When Cd3IrO6 (space group R-3) is calculated with r²SCAN, the density ρ is 8.04 g/cm^3, the formation energy ΔEcp relative to the most competing phases is 57 meV atom⁻¹ and the cohesion energy is 3.76 eV atom⁻¹.
When Co20Al3B6 (space group Fm-3m) is calculated with r²SCAN, the largest local moment is 1.51 μB, the magnetisation μ0M is 0.96 T, the absolute spin polarisation at the Fermi level is 41 % and the lowest energy among non-FM spin configurations, referenced to FM is 56 meV per magnetic atom. In the lab, Co20Al3B6 (Fm-3m) shows an ordered moment of 0.6 μB (for Co, thermomagnetic measurement) and a saturation moment per atom of 0.41 μB (Cr23C6 type).
When ZrO2(CO2) (space group C2) is calculated with r2SCAN+rVV10, the heat of formation is -2.55 eV atom⁻¹.
We ran r2SCAN+rVV10 on RuWO6 (space group P2/m) and found that its atomic volume is 12.0 Å³/atom.
We ran r2SCAN+U on Cu3ZnFe8O16 (space group P1) and found that its net spin moment is 0.61 μB per atom.
When CuInXeBr4 (space group P-3) is calculated with r2SCAN+rVV10, the density ρ is 4.79 g/cm^3, the formation energy ΔEcp relative to the most competing phases is 21 meV atom⁻¹ and the cohesion energy is 2.50 eV atom⁻¹.
We ran optB86b-vdW on CuTe2F (space group P2_1/c) and found that its net spin moment is 0.00 μB per atom.
When SrSnO (space group C2/m) is calculated with r²SCAN, the heat of formation is -1.90 eV atom⁻¹.